With r²SCAN, we obtain for Tl2Pd3Sr (space group P6/mmm, hexagonal) a nearest neighbours (Pd–Tl) of 2.77 Å and a nearest neighbours (Sr–Tl) of 3.40 Å.
Calculations on MnBaKBr5 (space group C2/c, monoclinic) with r²SCAN+U+rVV10 yield a field gradient Vzz (K) of 1.82 ×10²¹ V/m², a field gradient's asymmetry (K) of 0.52, a quadrupole coupling size (K) of 2.66 MHz, a highest NQR line (K) of 1.39 MHz, a field gradient Vzz (Ba) of -8.91 ×10²¹ V/m² and a field gradient's asymmetry (Ba) of 0.52.
With r²SCAN, we obtain for ZnNi2La (space group Pmmn, orthorhombic) a states at the Fermi level of 0.47 per eV per atom.
With r²SCAN, we obtain for Ni20Sc3B6 (space group Fm-3m, cubic) a unscreened plasma energy of free electrons of 2.67 eV, a lowest plasmon of 17.50 eV, a plasmonic quality −ε1/ε2 at 633 nm of 0.14, a sunlight absorbed by an opaque piece of 41 %, a daylight through a 10 nm film of 24 % and a mean interband ε2 from 800 to 2500 nm of 49.
With r²SCAN, we obtain for Y3Sb5O12 (space group I-43m, cubic) a formation energy of -2.41 eV per atom.
With r²SCAN+U, we obtain for Mn2Cs3Cl2F5 (space group I4/mmm, tetragonal) a hole mass (in the ab plane) of 28 m_e and a hole mass (along c) of 25 m_e.
Calculations on RhLa3 (space group Pnma, orthorhombic) with r²SCAN yield a plasma frequency of 1.96 eV, a rms Fermi velocity of 2.14 ×10⁵ m/s, a resistivity times mean free path of 29.6 ×10⁻¹⁶ Ω m², a lowest plasma frequency of 1.85 eV, a highest plasma frequency of 2.04 eV and a resistivity times mean free path along best axis of 28.4 ×10⁻¹⁶ Ω m².
With HSE, we obtain for Pd2BiTe3 (space group P-3m1, trigonal) a theoretical band gap of 0.00 eV.
With r²SCAN, we obtain for In7HfMg4 (space group P-3m1, trigonal) a formation energy of -0.09 eV per atom.
Calculations on FeCaO2 (space group P-421m, tetragonal) with r²SCAN+U yield a log moment slope with log volume of 0.09 and a hydrostatic bulk modulus of 97.9 GPa.
Calculations on Cu2BS3 (space group Cmc21, orthorhombic) with HSE yield a theoretical band gap of 0.00 eV.
Calculations on potassium manganese fluoride (space group Pnma, orthorhombic) with r²SCAN+U yield a largest spin moment within a sphere of 4.24 μB, a mean spin splitting in the top 1 eV of filled states of 0.001 eV, a mean spin splitting in the bottom 1 eV of empty states of 0.002 eV and a best other order less best altermagnet of 4.7 meV per magnetic atom. Experiment gives it an ordered moment of 4.8 μB (for Mn, give or take 0.2, at 10 K, by neutron diffraction, on a powder).